[rigid-ion Morse (force field)] MgNiO2 (P4/mmm): mean atomic volume = 9.4 Å^3/atom
[GGA-PBEsol] BIn3P2Sb2 (Cm): calculated energy gap = 0.00 eV
[GGA-PBEsol] PbGe (Cm), at 3 GPa: density of states N(E) averaged over approximately EF ± 0.2 eV = 0.205 states/eV per atom
[Stillinger-Weber (force field)] CdHg6Te7 (R3m): bulk modulus B = 42 GPa
[HSE06 hybrid DFT] Hf2SbW (P4/mmm) (remark: doubtful: it includes the strain energy of another functional's geometry): formation energy from the elements = -0.22 eV atom⁻¹
[GGA-PBEsol] AuPd (P-3m1): c-axis resistivity due to electron-phonon scattering at 300 K = 9.075 μΩ cm, λep = 0.217, electron MFP at 300 K = 13.23 nm [experiment: AuPd (alloy, Fm-3m): resistivity 23.53 μΩ cm (293 K, recommended value from a critical evaluation of measurements)]
[GGA-PBEsol] AgCs2LiO4Th (Cm): electron effective mass m* = 0.65 m₀
[PET-OMat-S (machine-learned potential)] Ca3CoC4 (C2/m), -1% biaxial strain in the (100) plane (remark: doubtful: it relaxed to a cell whose proportions differ from the given one's by over 8%): elastic strain energy = 0.739 meV atom⁻¹, half-trace of the in-plane stress tensor (compression negative) = -0.821 GPa